DFT results

Task: estimate the r2SCAN result for V2Cu5CaO12 [No. 5].
Answer: average volume per atom 10 A^3/atom

Q: What does r²SCAN+rVV10 give for SrHg4TeS4 [C2]?
A: The calculated density is 7.15 g/cc, the E_compound − E_competing phases is 40 meV atom⁻¹ and the E_coh is 2.61 eV/atom.

Q: What does r²SCAN+rVV10 give for Cu2GeTe3 [No. 9]?
A: The bulk elastic modulus is 58 GPa.

Task: estimate the r2SCAN result for Sc4C2SCl [No. 166].
Answer: weighted surface energy γ̄ (Wulff shape) 0.88 J/m^2, area fraction of the dominant facet family in the Wulff shape 55 %, ECS flatness 2.03, elongation of the equilibrium morphology 1, sphericity Ψ of the equilibrium particle shape 0.79 and formation energy ΔEf for a 5 nm crystallite -1.361 eV/atom

Task: estimate the the study of a defect (r²SCAN, against HSE06's band edges) result for hydrogen in an interstitial position in RuZn8Mg31O40 [No. 123].
Answer: energy of formation of the defect with the Fermi energy at the gap centre, in the growth limit that favours it 3.31 eV

Q: What does r2SCAN give for IrCuO4 [No. 65]?
A: The formation energy from the elements is -0.7 eV/atom.

Q: What does r2SCAN give for the IrOsY (103) surface [No. 74]?
A: The surface energy σ is 2.2 J/m^2.

Task: estimate the HSE06 result for Al2Mn3Si3O12 [No. 230].
Answer: average volume per atom 10 A^3/atom
As measured, it has a volume of 9.79 Å³/atom (261 K, diffraction).

Q: What does r2SCAN give for ZnCuMo9Ti6Ge4C12 [No. 143]?
A: The formation energy from the elements is -0.5 eV/atom.

Q: What does r2SCAN give for Sn2KCsO3 [No. 166]?
A: The calculated density is 4.43 g/cc, the E_compound − E_competing phases is 20 meV atom⁻¹ and the E_coh is 3.91 eV/atom.

Q: What does PBEsol give for AlCu2Tb [No. 225]?
A: The bulk elastic modulus is 105 GPa.

Q: What does r²SCAN+rVV10 give for BiNa2S2 [No. 2]?
A: The modulus of rigidity is 12 GPa and the Young's modulus is 31 GPa.

Q: What does r2SCAN give for Hf7RbN8 [No. 166]?
A: The magnetic moment per atom is 0.0 μB per atom.

Q: What does r2SCAN give for KTaN2 [I-42d]?
A: The bulk elastic modulus is 60 GPa.

Task: estimate the r²SCAN+rVV10 result for ReW2VZr2O16 [No. 1].
Answer: modulus of rigidity 49 GPa and Young's modulus 129 GPa

Q: What does HSE06 give for GaLi2BS4 [No. 7]?
A: The computed bandgap energy is 4.4 eV.